| Formula | Symmetry | Theory | Result | measured |
|---|---|---|---|---|
| KY(TeO<sub>3</sub>)<sub>2</sub> | Pnma, no. 62 | revPBE | a 14.233 Å; cell length b 6.097 Å; c 9.235 Å | a = 13.563, b = 5.991, c = 8.56 Å (298 K, diffraction, on the paper's own axes) |
| Na<sub>2</sub>ZnSn<sub>2</sub>S<sub>6</sub> (sodium zinc tin sulfide) | Fdd2, no. 43 | DFT-PBE | a 13.162 Å; cell length b 24.016 Å; c 7.414 Å | a = 12.951, b = 23.58, c = 7.285 Å (293 K, diffraction, on the paper's own axes) |
| ZrCl<sub>3</sub> (zirconium chloride) | P6<sub>3</sub>/mcm, no. 193 | hybrid DFT (HSE06) | a 7.171 Å; c 6.092 Å | a = 6.36 Å (β-TiCl3 type, X-ray diffraction) |
| monoclinic W<sub>18</sub>O<sub>49</sub> | - | r²SCAN+U | a 13.980 Å; cell length b 3.787 Å; c 17.950 Å; interaxial angle β 110.14 degrees | a = 18.318, b = 3.783, c = 14.028 Å (diffraction structure refinement, on the paper's own axes) |